As measured, CoPd3 (alloy, Fm-3m) at ambient pressure has an ordered moment of 2 μB (for Co, neutron diffuse scattering). Calculations on tetragonal CoPd₃ in P4/mmm, no. 123 (at p = 8 GPa) with r2SCAN yield a mean density of states in a window of roughly ±0.2 eV centred on EF of 0.828 states/eV per atom, an average electron speed at the Fermi level of 4.498 10⁵ m/s, a DOS spin polarization near EF of -61.99 % and a maximum atom-resolved spin moment of 2.171 μB.
With PW91, we obtain for tetragonal TiWAl₆ in P4/mmm, no. 123 a mean density of states in a window of roughly ±0.2 eV centred on EF of 0.350 states/eV per atom.
Calculations on rhombohedral NiRu in R3̄m, no. 166 (+3.6% (0001) biaxial strain, out-of-plane dimension fixed) with PBEsol yield a mean density of states in a window of roughly ±0.2 eV centred on EF of 1.551 states/eV per atom, an average electron speed at the Fermi level of 2.943 10⁵ m/s, an E(ε) − E(0) of 58.49 meV/atom and a ⟨σ∥⟩ (tension positive) of 19.90 GPa.
With LDA, we obtain for CuSn3O4 in P4mm (at 1.5 GPa) a mean density of states in a window of roughly ±0.2 eV centred on EF of 0.213 states/eV per atom.